Calculated properties

With DFT-r2SCAN, we obtain for VCrB4 (P6/mmm) (no spin) an atomic volume of 8 Å3/atom.

With r2SCAN+rVV10, we obtain for elpasolite LuNaCs2Br6 (Fm-3m) an atomic volume of 34 Å3/atom.

With DFT-r2SCAN, we obtain for α-PtTi an atomic volume of 15 Å3/atom. When PtTi (Pm-3m) is measured, the volume is 16.26 Å³/atom (diffraction).

With DFT-PBE, we obtain for TiSrLi2Se4 (Fddd) (non-spin-polarized) an atomic volume of 25 Å3/atom.

Calculations on phosphorus oxynitride (PON) (Ima2) with r2SCAN+rVV10 yield an atomic volume of 15 Å3/atom.

With r2SCAN+rVV10, we obtain for potassium tetrachloroplatinate (K2PtCl4) (P4/mmm) an atomic volume of 28 Å3/atom. When it is measured, the volume is 29.23 Å³/atom (diffraction).

Calculations on Al3HoC3 (P6_3/mmc) with DFT-PBE yield an atomic volume of 13 Å3/atom.

With r2SCAN+rVV10, we obtain for SnPSeS2 (Pc) an atomic volume of 24 Å3/atom.

With DFT-PBE, we obtain for Mo4TiB15 (R3m) an atomic volume of 8 Å3/atom.

With DFT-r2SCAN, we obtain for CuTbO2 (P6_3/mmc) an atomic volume of 16 Å3/atom.

Calculations on KMn2O4H (P2_1/m) with r2SCAN+U+rVV10 yield an atomic volume of 11 Å3/atom.

With DFT-r2SCAN, we obtain for La2Si2Te (R-3m) an atomic volume of 27 Å3/atom.

Calculations on LiMg2OsH5 (Cmc21) with DFT-r2SCAN yield an atomic volume of 12 Å3/atom.

Calculations on CuK4O2Br2 (Ibam) with r2SCAN+rVV10 yield an atomic volume of 26 Å3/atom.

With DFT-r2SCAN, we obtain for MnP2 (C2/m) an atomic volume of 13 Å3/atom.

Calculations on MgV2H7 (I4/mmm) with DFT-r2SCAN yield an atomic volume of 6 Å3/atom.

With DFT-r2SCAN, we obtain for Tc2TaSi (Cmcm) an atomic volume of 15 Å3/atom.

Calculations on nickel dihydride (NiH2) (I4_1/amd) with DFT-r2SCAN yield an atomic volume of 7 Å3/atom.

With DFT-HSE06, we obtain for cubic double perovskite BiNaRb2F6 an atomic volume of 19 Å3/atom. As measured, it has a volume of 18.24 Å³/atom (diffraction).

Calculations on W2Br3Cl3 (P-62m) with r2SCAN+U+rVV10 yield an atomic volume of 28 Å3/atom.

With DFT-r2SCAN, we obtain for AgCsF5 (P4/nmm) an atomic volume of 19 Å3/atom.

Calculations on AuCuLa2Se4 (P2/c) with r2SCAN+rVV10 yield an atomic volume of 24 Å3/atom.

Calculations on ScMn2NaO6 (Pmc2_1) with DFT-r2SCAN yield an atomic volume of 10 Å3/atom.

With DFT-r2SCAN, we obtain for Ti2CrLiO6 (R3) an atomic volume of 10 Å3/atom.